crystal & symmetry & case & method & remark & maximum zone-center phonon frequency (no LO-TO splitting) [cm-1] & expt. \\
\hline
SrCuH₃ & Cmc2₁, no. 36 & external pressure of 5 GPa & r²SCAN & without LO-TO splitting & 1638 & - \\
ordered ZnGa₀.₅Al₁.₅O₄ & R-3m, no. 166 & ε_biax = -1.2% in the (0001) plane & PBEsol & without LO-TO splitting & 747 & - \\
Mg₂Al₂O₅ & Ima2, no. 46 & - & PBEsol & without LO-TO splitting & 816 & - \\
PdSn₄ & Ccce, no. 68 & cell parameters taken from AuSn₄ & r²SCAN & without LO-TO splitting & 138 & - \\
La₅YAu₄Hg₂ & I4mm, no. 107 & - & PET-OMat-S (machine-learned potential) & without LO-TO splitting & 118 & - \\
MgCu2SiSeTe3 & Cm & - & HISS & without LO-TO splitting & 402 & - \\
TiMoSSe₃ & P3m1, no. 156 & ε_biax = -0.8% in the (0001) plane & r2SCAN+D3(BJ) & without LO-TO splitting & 398 & - \\
CuGePS & R3m, no. 160 & sheared by +3.38% between the [1-100] and [11-20] axes & HSE06 & without LO-TO splitting & 426 & - \\
LiSc₂TaO₆ & R3, no. 146 & - & WC & without LO-TO splitting & 733 & - \\
HfZrCoNi & Amm2 & - & PET-OMat-S (machine-learned potential) & without LO-TO splitting & 211 & - \\
AlB2-type TiB2 & P6/mmm & - & LDA & without LO-TO splitting & 911 & - \\
Cd4Zn2SeS3Te2 & C2 & -3% biaxial strain in the (001) plane & r²SCAN & without LO-TO splitting & 296 & - \\
ZrPtGe & P-62m, no. 189 & - & PBEsol & without LO-TO splitting & 252 & - \\
SrAuCuSi2 & I-4m2 & +1.6% uniaxial strain along [001] & PBEsol & without LO-TO splitting & 358 & - \\
Co₂Fe₃ & C2/m, no. 12 & ε_biax = -2.4% in the (001) plane & PET-OMat-S (machine-learned potential) & without LO-TO splitting & 311 & - \\
CdZn4Se4Te & R3m & +0.8% biaxial strain in the (11-20) plane & PBEsol & without LO-TO splitting & 226 & - \\
Ag₂HPS₄ & P1, no. 1 & - & PBEsol & without LO-TO splitting & 2356 & - \\
YPt₂Au₃ & Imm2, no. 44 & - & MACE-MPA-0 (machine-learned potential) & without LO-TO splitting & 217 & - \\
Cu₂Al₃ & P-3m1, no. 164 & - & PET-OMat-S (machine-learned potential) & without LO-TO splitting & 345 & - \\
ordered HgGeP₁.₅As₀.₅ & C2, no. 5 & - & PET-OMat-S (machine-learned potential) & without LO-TO splitting & 349 & - \\
Ru4PtAl5 & P4/mmm & on the lattice of Co4PtAl5 & r²SCAN & without LO-TO splitting & 420 & - \\
KHF₂ & R-3m, no. 166 & - & PBEsol & without LO-TO splitting & 1580 & KHF2 (I4/mcm): highest zone-centre phonon = 1450 cm⁻¹ (infrared absorption between 90 and 293 K) \\
FePtNi₁₀ & C2/m, no. 12 & ε_[010] = -0.8%, uniaxial & r²SCAN & without LO-TO splitting & 289 & - \\
rock-salt TaC & Fm-3m & +3% uniaxial strain along [111], other dimensions held & HSE06 & without LO-TO splitting & 542 & - \\